DFT results

DFT (r2SCAN) run on rock-salt columbium carbide (space group Fm-3m, #225), +3% biaxial strain in the (001) plane finished: volume = 11.8 Å3/atom; vs lab value: unstrained NbC (Fm-3m): volume 11.16 Å³/atom (diffraction)
DFT-PBEsol run on epsilon-tantalum(III) nitride (space group P-62m, #189), at 3 GPa finished: ab-plane electron-phonon resistivity at 300 K = 10.26 μΩ cm, ρc (phonon-limited, 300 K) = 10.53 μΩ cm, total EPC strength λ = 0.111, electron mean free path λ (300 K) = 34.56 nm; vs lab value: TaN (ε, P-62m) at ambient pressure: resistivity 128 μΩ cm
SevenNet-l3i5 (machine-learned potential) run on breithauptite (NiSb) (space group P63/mmc), +1.5% uniaxial strain along [0001] (remark: without LO-TO splitting) finished: maximum zone-center phonon frequency (no LO-TO splitting) = 220 cm⁻¹
DFT-PBEsol run on AuHf2 (space group I4/mmm, #139) finished: bulk modulus B0 = 148 GPa
DFT-PBEsol run on rock-salt lead monosulfide, at 2 GPa finished: longitudinal sound velocity vl (polycrystalline) = 3.785 km/s, transverse elastic wave velocity in the polycrystal = 2.077 km/s, Debye temperature ΘD from the average sound velocity = 236.0 K; vs lab value: PbS (NaCl type, Fm-3m) at ambient pressure: transverse speed of sound 1910 m/s; PbS (cubic NaCl, Fm-3m) at ambient pressure: Debye temperature 225 K (calorimetric, three-dimensional Debye fit, 50 K to room temperature); PbS (galena, Fm-3m) at ambient pressure: longitudinal speed of sound 3.77 km/s (mean value for mineral)
Stillinger-Weber (force field) run on STe2Zn3 (space group I-4m2, #119) (remark: without LO-TO splitting) finished: maximum zone-center phonon frequency (no LO-TO splitting) = 414 cm⁻¹
DFT-PBEsol run on cubic sodium monosulfide, at 4 GPa (remark: doubtful) finished: mh* (harmonic average over directions) = 0.945 m_0
r2SCAN+D3(BJ) run on KNaTe (space group P4/nmm, #129) finished: heat of formation = -1.22 eV per atom
DFT-PBEsol run on antifluorite dirubidium telluride (space group Fm-3m, #225) (remark: doubtful) finished: mh* (harmonic average over directions) = 2.156 m_0
DFT-PBEsol run on wurtzite boron monophosphide, at 16 GPa finished: bulk modulus B0 = 228 GPa; vs lab value: BP (diamond-like, F-43m) at ambient pressure: bulk modulus 174 GPa
LAK run on orthorhombic ferrous disulfide, -1.5% uniaxial strain along [001] finished: calculated energy band gap = 1.42 eV
DFT-PBEsol run on indium metal (In) (space group I4/mmm, #139), at 1.5 GPa finished: intrinsic resistivity at 300 K = 6.4 μΩ cm; vs lab value: In (I4/mmm) at ambient pressure: resistivity 8 μΩ cm (polycrystal, 273 K, handbook value)
DFT-PBEsol run on MoN2Ta (space group P-6m2, #187) finished: Debye temperature ΘD from the average sound velocity = 610.7 K
DFT (r2SCAN) run on Ni3Hf2S2 (space group R-3m) finished: heat of formation = -0.59 eV per atom
DFT (r2SCAN) run on CNTi2 (space group R-3m, #166) finished: heat of formation = -1.54 eV per atom
DFT-PBEsol run on AgRh2Ru (space group P3m1, #156), on the lattice of RuAgCu2 finished: (ρλ)_ab = 5.132 10⁻¹⁶ Ω m², out-of-plane (c-axis) ρλ product = 8.787 10⁻¹⁶ Ω m²
DFT (r2SCAN) run on sodium hexafluorophosphate (NaPF6) (space group Fm-3m, #225), +4.5% biaxial strain in the (001) plane finished: mass density = 2.240 g/cm^3, average nearest-neighbor distance = 1.694 Å, shortest F–neighbor distance in the first coordination shell = 1.618 Å, longest F bond length in the first coordination shell = 1.621 Å, perpendicular strain ε⊥ along the (001) normal = -0.613 %; vs lab value: unstrained NaPF6 (cubic, Fm-3m): density 2.505 g/cm³
GW (G0W0@PBE) run on BGaP2 (space group P-4m2, #115) finished: calculated direct band gap = 1.433 eV
MACE-MPA-0+D3(BJ) (machine-learned potential) run on rock-salt strontium monosulfide (space group Fm-3m, #225) finished: volume = 26.8 Å3/atom; vs lab value: volume 27.26 Å³/atom (diffraction)
DFT-PBEsol run on nickel monoaluminide (NiAl) (space group R-3m, #166) (remark: without LO-TO splitting) finished: maximum zone-center phonon frequency (no LO-TO splitting) = 374 cm⁻¹
PW91 run on δ-Al3Ni2 (space group P-3m1, #164), +2% uniaxial strain along [0001] finished: volume = 14.1 Å3/atom
PET-OMAD-S (machine-learned potential) run on AlNbRu2 (space group Fm-3m, #225), at 9 GPa finished: volume = 13.8 Å3/atom; vs lab value: AlNbRu2 (Fm-3m) at ambient pressure: volume 14.43 Å³/atom (diffraction)
DFT (LDA) run on collapsed tetragonal calcium iron arsenide finished: heat of formation = -0.67 eV per atom
PET-MAD-S 1.6 (machine-learned potential) run on potassium magnesium hydride (KMgH3) (space group Pm-3m, #221), -1.5% uniaxial strain along [111] finished: energy relative to the unstrained structure = 0.915 meV/atom, uniaxial stress σ (positive in tension) = -1.570 GPa
DFT-PBEsol run on InPd (space group Pm-3m, #221) finished: intrinsic resistivity at 300 K = 12.5 μΩ cm
DFT-PBEsol run on 2H-zinc monosulfide, +2.4% uniaxial strain along [0001], other dimensions held finished: calculated energy band gap = 1.98 eV; vs lab value: unstrained ZnS (2H, P63mc): band gap 3.91 eV (2 K, gap at Gamma)
MACE-MPA-0 (machine-learned potential) run on AgCu2Ru (space group P4/mmm, #123) finished: lowest zone-center optical phonon frequency (negative if imaginary) = -48.92 cm⁻¹
rev-vdW-DF2 run on CsCl-type RhY finished: calculated energy band gap = 0.00 eV
DFT-PBEsol run on trigonal trimagnesium diantimonide, +1% uniaxial strain along [11-20] finished: energy relative to the unstrained structure = 0.394 meV/atom, uniaxial stress σ (positive in tension) = 0.490 GPa
DFT-PBEsol run on LiPt (space group P-6m2, #187) (remark: without LO-TO splitting) finished: maximum zone-center phonon frequency (no LO-TO splitting) = 436 cm⁻¹
GLLB-SC run on cubic diamond (carbon), -2% biaxial strain in the (001) plane finished: mh* (harmonic average over directions) = 0.331 m_0; vs lab value: unstrained C (diamond, Fd-3m): hole mass 0.75 m_e (298 K)
DFT-PBE run on B1 scandium monoarsenide, -1.2% biaxial strain in the (001) plane finished: DOS within ~0.2 eV of EF = 0.135 states/eV per atom, intraband plasma frequency ωp (isotropic average) = 3.206 eV, unscreened plasma energy in the basal plane = 3.227 eV, intraband plasma frequency ωp (E ∥ c) = 3.163 eV, ⟨ρλ⟩ (orientational average) = 36.07 10⁻¹⁶ Ω m², (ρλ)_ab = 35.60 10⁻¹⁶ Ω m²